Computed values

## single gas-phase pair of neutral C and Ba atoms, lowest electronic state found, relative to the separate atoms
scalar-relativistic PBE0 results
remark: not checked against measurements
interatomic potential energy U(r) at r = 0.15 Å: 10860.0 eV
interatomic potential energy U(r) at r = 0.2 Å: 6249.7 eV
interatomic potential energy U(r) at r = 0.25 Å: 3861.2 eV
interatomic potential energy U(r) at r = 0.3 Å: 2543.7 eV
interatomic potential energy U(r) at r = 0.35 Å: 1771.1 eV
interatomic potential energy U(r) at r = 0.4 Å: 1279.2 eV

## HCl-modified H-Si(111) (originally one H on each top Si, 2.6 HCl/nm² added), recoil ejection of Cl from the surface, kick along the outward normal to the Cl atom, which has 1 Cl-Si bond to the surface and is outermost, 1.15 nm² cell at 0 K, one trajectory after a recoil of 3.997 eV
r²SCAN molecular dynamics results
restoring force on Cl at 281.07 fs: 0.77 eV/Å

## the reactant complex of the gas-phase protolysis TaF5 + CH3OH → Ta(CH3O)F4 + HF, singlet
ωB97X-D3(BJ) results
d(Ta–F) for the bond broken by the reaction: 1.89 Å
Mayer bond order of the reaction's scissile Ta–F bond: 0.97
d(H–O) for the bond broken by the reaction: 0.97 Å
Mayer bond order of the reaction's scissile H–O bond: 0.94
d(Ta–O) for the bond formed by the reaction: 2.24 Å
Ta-O MBO (bond formed on reaction): 0.38

## Si doping on the Hf site in an amorphous HfO2 capacitor stack with Ru(0001) electrodes on both sides, 3.0 Å from the electrode's outer plane at interface 1, at a site bonded to 5 O + 3 Ru, 10.5×10¹³ per cm²
DFT-r2SCAN results
remark: one site in one model; includes another atom's leaving its site; includes a wider rearrangement of the stack; only its sign was checked against measurements
ΔΦe, positive for increasing effective work function: -0.70 eV

## gas-phase dissociative electron attachment e⁻ + MeSH → CH3⁻ + SH, parent molecule: methanethiol
B2GP-PLYP-D3(BJ)//ωB97X-D3(BJ) results
remark: not checked against measurements
thermodynamic threshold (T = 0 K): 3.07 eV

## amorphous Al2O3 with 7.2 OH per nm², reaction OH* + PhPO3H2 → C6H6O3P* + H2O (PhPO3H2 = phenylphosphonic acid), 1.11 nm² cell, gas at 10 Pa
transition-state theory on HSE06-D3(BJ)//r²SCAN+rVV10 results
remark: r2SCAN+rVV10 missed its lab check on sticking probabilities; includes a surface proton's move; one patch of a glass that a learned potential made; the slab has a lower form; with estimated vibrations
common logarithm of the net per-site reaction rate in s⁻¹ at 150 °C, competition from other reactions ignored: 4.0
common logarithm of the net per-site reaction rate in s⁻¹ at 250 °C, competition from other reactions ignored: 4.3
common logarithm of the net per-site reaction rate in s⁻¹ at 350 °C, competition from other reactions ignored: 4.2
common logarithm of the net per-site reaction rate in s⁻¹ at 450 °C, competition from other reactions ignored: 4.2

## (Ga, V) co-doped monoclinic ZrO2 (P21/c) with 6.25% Ga and 6.25% V on the cation sites, stress-free, one quasi-random Zr28Ga2V2O64 cell
DFT (LDA) results
remark: not checked against measurements
orientationally averaged ε∞: 5.53

## process e⁻ + WF5(SH) → WF5 + SH⁻ (dissociative attachment, gas phase)
r²SCAN-D4//ωB97X-D3(BJ) results
remark: not checked against measurements
thermodynamic threshold (T = 0 K): 0.46 eV

## w-Al0.75Sc0.25N with 18.8% Ge and 6.25% compensating vacancies on the cation sublattice, stress-free, one quasi-random Al24Sc12Ge9N48 cell, uniform polarization reversal through the layered hexagonal structure
r²SCAN+rVV10 results
mean displacement of the anion sublattice relative to the cation sublattice: 1.021 Å
path-averaged Z* per anion: -3.05 e

## V_O in a-In-Zn-O (In:Zn = 1:5), 150-atom sample no. 2, Fermi level at the conduction band minimum, against ½O2
HSE06 (relaxed in HSE06) results
remark: a learned potential made the glass; not checked against measurements; a lower path may be missing
E_form,min + E_mig (long-range), charge +2: 3.22 eV

## hexagonal Be2 Zr1 (space group P6/mmm), r2SCAN structure
HSE06 + Boltzmann transport with a constant mean free path results
remark: not checked against measurements; the lattice has imaginary phonons at 295 K in one or more functionals
[ρ(B) − ρ(0)]/ρ(0) (orbital, B ⊥ J, mean of three axes, Bλ = 100 T nm): 0.25 %
[ρ(B) − ρ(0)]/ρ(0) (orbital, B ⊥ J, mean of three axes, Bλ = 1000 T nm): 12 %
orbital magnetoresistance with field parallel to current (average of three axes, B times mean free path = 100 T nm): 0.096 %
orbital magnetoresistance with field parallel to current (average of three axes, B times mean free path = 1000 T nm): 3.8 %

## tetragonal strontium titanium oxide, titanium–oxygen divacancy (V_Ti–V_O), charge -1, spin 1/2, on the O site with 4 Sr and 2 Ti at a mean 2.49 Å, about C1 symmetry, nucleus: Sr with 11 O at 2.51 to 2.84 Å, 2.51 Å from the atom with the most spin
PBEsol on HSE06 geometries results
remark: this charge is never the stable one; some of the distortion may be the host's own
⁸⁷Sr QCC (eQV_zz/h): -36.5 MHz
atomic spin population (Voronoi partitioning): -0.003 electrons

## gas-phase reaction Fe(CO)4(N2) → Fe(CO)4 + N2
a collision-limit estimate on ωB97M(2)//PBE0-D3(BJ) results
remark: not checked against measurements; far from the other functionals; a ground state's spin is unsure
maximum possible log10 k∞ at 200 °C, k∞ in s⁻¹: 4.1
maximum possible log10 k∞ at 300 °C, k∞ in s⁻¹: 6.7
maximum possible log10 k∞ at 400 °C, k∞ in s⁻¹: 8.4

## vacuum-separated ZrO2 (011) slab containing 8 cation planes and constructed from the non-centrosymmetric orthorhombic structure (space group Pca2_1), polar axis c, with 1 × (F⁻ added on the positive face and O replaced by F on the negative face) per 38 Å² cell
r²SCAN+rVV10 results
remark: not checked against measurements
in-plane surface stress τ in the direction of the 5.27 Å cell vector (positive in tension): -0.18 N/m
in-plane surface stress normal to the 5.27 Å lattice vector (positive = tensile): 3.62 N/m
magnitude of the surface stress fxy (x along the 5.27 Å cell edge): 0.01 N/m

## ZB gallium(III) arsenide, Ti on the Ga site (Ti_Ga), in its lowest form at each charge
DFT-r2SCAN results
isotropic elastic dipole in charge state -1 with the Fermi level at the VBM (positive for lattice expansion): 3.2 eV

## Al-substituted rutile TiO2 (16-f.u. supercell, 2 Al_Ti, 1 oxygen vacancy), lowest arrangement found, (110) film at -2% biaxial strain, space group Fmm2, the ideal rutile cell's axes a ≤ b, single domain at 0 K and fixed strain
DFT (LDA) results
remark: the same calculation in r2SCAN+rVV10 missed its lab check; the rutile cell can't hold a distortion that may lower it; for one orientation of the dopants; the cell is polar, so this may be a frozen ferroelectric's response; undoped rutile TiO2 comes out much too soft
lowest principal static dielectric constant: 33.9
intermediate principal component of the diagonalized static dielectric tensor: 57.6
largest principal static dielectric constant: 127

## bare W(110) slab, reaction Hf(MeCp)2Me(OMe) → C14H19HfO* + H* (by C-H scission; Hf(MeCp)2Me(OMe) = methoxo(methyl)bis(methylcyclopentadienyl)hafnium) at a full inhibitor layer of butanal (bound by butanal → C4H7O* + ½ H2; 4.0 per nm²), 1.48 nm² cell, gas at 10 Pa
transition-state theory on r²SCAN+rVV10 results
remark: not checked against measurements; with estimated vibrations
Arrhenius activation energy for reaction from the adsorbed state (250 °C): 1.70 eV
log10 of the frequency factor for reaction of the adsorbed molecule in s⁻¹ at 250 °C: 10.7
log10 of the rate constant from the adsorbed state in s⁻¹ at 250 °C: -5.7
log10 of the probability of reaction per gas-surface collision at 250 °C: -18.1

## Ru(0001): cyclo[CCH2CH2CH(O)CHCH2CH2CH]* → cyclo[CCH(O)CH2CH2CCHCH2CH2]* + H*
harmonic transition-state theory on optB88-vdW//rev-vdW-DF2 results
remark: the same calculation in rev-vdW-DF2 missed its lab check on barriers
log10(kf/s⁻¹) at 200 °C: 10.9
log10(kf/s⁻¹) at 300 °C: 11.4
log10(kf/s⁻¹) at 400 °C: 11.7
common logarithm of the rate constant of the back reaction in s⁻¹ per site, at 300 °C and unit coverages: 8.6

## amorphous InGaZnO_x (In/Ga/Zn molar ratio 4/1/1), O atom (neighbours Ga at 1.86 Å (which has 4 O), Zn at 2.03 Å (4 O), Zn at 2.07 Å (4 O), In at 2.30 Å (4 O); 2.62 Å from the defect) at an O vacancy (charge 0; the missing O was bonded to 1 In, 1 Ga and 2 Zn; nearest metals Ga at 1.6 Å, In at 1.7 Å, Zn at 2.4 Å, Zn at 2.5 Å and Zn at 3.5 Å), 1 eV broadening, energy scale calibrated to ZnO's measured peak
LAK with a full core hole on r²SCAN geometries results
remark: not checked against measurements; a learned potential made the glass
O K-edge XANES peak height (absolute cross section, peak 1 of 2): 1.14 Mb
σ_peak (O K-edge, 2nd of 2 peaks): 0.98 Mb

## amorphous Si3N4 with 4.3 NH2 and 4.3 NH per nm², reaction [C4H7O2]* + Mo(CO)6 → [C4H7O2]Mo(CO)5* + CO at a full inhibitor layer of butanoic acid (bound by nPrCOOH + NH2* → C4H7O2* + NH3; 4.3 per nm²), 1.16 nm² cell, gas at 10 Pa
transition-state theory on ωB97M-V//r²SCAN+rVV10 results
remark: not checked against measurements; its edge-sharing tetrahedra may be unusually reactive; one patch of a glass that a learned potential made; the slab has a lower form; with estimated vibrations
common logarithm of the net per-site reaction rate in s⁻¹ at 150 °C, competition from other reactions ignored: -10.2
common logarithm of the net per-site reaction rate in s⁻¹ at 250 °C, competition from other reactions ignored: -8.3
common logarithm of the net per-site reaction rate in s⁻¹ at 350 °C, competition from other reactions ignored: -7.0

## SiFI* → SiI* + F* on C49 TiSi2(021) (Si-terminated, a < c < b setting)
harmonic transition-state theory on RPBE//rev-vdW-DF2 results
log10(kf/s⁻¹) at 200 °C: 4.7
log10(kf/s⁻¹) at 300 °C: 6.1
log10(kf/s⁻¹) at 400 °C: 7.1
common logarithm of the rate constant of the back reaction in s⁻¹ per site, at 300 °C and unit coverages: 4.6

## sinoite (disilicon dinitride oxide), vacancy–O defect pair (V_N–O_N), charge -1, spin 1/2, about C1 symmetry, nucleus: Si with 1 O at 1.70 Å, 1 N at 1.88 Å and 2 Si at 2.25 to 2.36 Å, with the most spin
DFT-HSE06 results
remark: the isotropic part lacks core polarization
²⁹Si isotropic hyperfine coupling constant: -462 MHz
²⁹Si anisotropic hyperfine parameter b (with A∥ = a + 2b): -24.7 MHz

## non-crystalline HfO2 with 6.7 surface OH groups per square nanometer, reaction O-H* + HfCl4 → O-HfCl3* + HCl at a full inhibitor layer of HCOOH (bound by HCOOH + OH* → CHO2* + H2O; 6.7 per nm²), less one molecule per cell,, 1.19 nm² cell, gas at 10 Pa
transition-state theory on ωB97M-V//r²SCAN+rVV10 results
remark: not checked against measurements; from a constrained structure, not a true saddle; one patch of a glass that a learned potential made; with estimated vibrations
log10 of the rate constant from the adsorbed state in s⁻¹ at 250 °C: -7.9

## α-cristobalite SiO2(101) with 4.9 single silanols per nm², C atom (in C2H8NSi; bonded to 3 H and N; one of 2 alike) of the adsorbed product of the step O-SiH(NMe2)2* → O-SiH2(NMe2)* + MeN=CH2 (earlier: SiH(NMe2)3 binds at O-H and loses NMe2 as HNMe2), coverage 0.61 per nm²
PBEsol ΔSCF on r²SCAN+rVV10 geometries results
remark: its lab check passed, but had no case like this; the product may have lower forms
BE(C 1s) relative to E_vac of the surface prior to adsorption (single-line experimental calibration): 291.34 eV

## bare Cu(111), reaction [C4H9S]* + HfI4 → I* + [C4H9S]HfI3 at a full inhibitor layer of butanethiol (bound by BuSH → C4H9S* + ½ H2; 6.1 per nm²), less one molecule per cell,, 1.48 nm² cell, gas at 10 Pa
transition-state theory on r²SCAN+rVV10 results
remark: not checked against measurements; from a constrained structure, not a true saddle; the separated products may be too high; with estimated vibrations
common logarithm of the net per-site reaction rate in s⁻¹ at 150 °C, competition from other reactions ignored: -10.2
common logarithm of the net per-site reaction rate in s⁻¹ at 250 °C, competition from other reactions ignored: -8.3
common logarithm of the net per-site reaction rate in s⁻¹ at 350 °C, competition from other reactions ignored: -7.0

## underdense amorphous InGaZnO4 of density 4.75 g/cm³, O atom (bonded to 2 In and 1 Zn; 3.41 Å from the defect) at interstitial H (charge -1; as H on metal; nearest metals In at 1.8 Å, Ga at 2.7 Å, Zn at 2.8 Å, Ga at 3.1 Å and In at 3.3 Å)
DFT-r2SCAN results
remark: not checked against measurements; a learned potential made the glass; usually not the lowest form at this charge; without the cell's charged background, about 0.2 eV higher per unit of positive charge; with the core hole its sign may differ
O 1s binding energy shift without final-state effects, relative to the O average in the defect-free film: 0.26 eV
change in the atom's initial-state O 1s binding energy on introducing the defect: -0.01 eV

## wurtzite gallium(III) nitride, Re on the Ga site (Re_Ga), in its lowest form at each charge
DD-r²SCAN results
remark: not checked against measurements
ε(1+/0) − Ev: 3.12 eV
pressure coefficient of the energy separation from the VBM up to the (+1/0) level: 1 meV/GPa
∂(E_CBM − ε(+1/0))/∂P: 37 meV/GPa

## orthorhombic Lu1 Ni1 Sn1 (space group Pnma), axes b < a < c
DFT-r2SCAN results
lattice parameter along the a axis: 6.929 Å
lattice parameter b: 4.390 Å
c lattice constant: 7.570 Å
measured: c = 7.601 Å (polycrystal, Debye-Scherrer X-ray diffraction, on the paper's own axes)

## TiO2 in the rutile structure, (111) film strained 50% of the way to the lattice of RhO2, space group C2/m
r²SCAN+rVV10 results
remark: not checked against measurements; its symmetry isn't settled
calculated E_gap: 2.22 eV

## Al adatom on Al/Nb-terminated D022 Al3Nb(112), ideal cut
RPBE + transition-state theory with r²SCAN vibrations results
remark: the same calculation in r2SCAN missed its lab check on pure metals' adatoms; uses lower magnetic states in which it wasn't relaxed
log10 of the defect diffusion coefficient along [11-1] in cm²/s at 300 °C: -4.0
decimal logarithm of the thickness-weighted surface mass diffusivity δD in cm³/s at 100 °C, [11-1] direction, in the stoichiometric crystal: -22.3
decimal logarithm of the thickness-weighted surface mass diffusivity δD in cm³/s at 300 °C, [11-1] direction, in the stoichiometric crystal: -17.9
decimal logarithm of the thickness-weighted surface mass diffusivity δD in cm³/s at 400 °C, [11-1] direction, in the stoichiometric crystal: -16.7

## individual P atom on a suspended single-layer h-BN membrane with an isolated nitrogen monovacancy, the relaxed defect's two sides differ, and one is called the upper
RPBE-D3(0) on r²SCAN+rVV10 geometries results
remark: r2SCAN+rVV10 missed the one such barrier measured; only between two bound sites, not for getting free; leaving the opening costs more; partly strain, at r2SCAN+rVV10's lattice constant
barrier to pass through the sheet from where it lands (from above): 2.52 eV
barrier to pass through the sheet from where it lands (from below): 2.52 eV

## the reaction Al(CH3)2Cl2* + RuCl3* → Ru(CH3)Cl3* + Al(CH3)Cl2* on Al-terminated RuAl(100)
rev-vdW-DF2 results
remark: this method missed its lab check; a bond is so stretched that an adsorbate may be little more than its pieces; the barrier may be far too high, as the path may not begin at the reactant's lowest pose; only an estimate, as no saddle converged
barrier height from the separately adsorbed reactants: 1.00 eV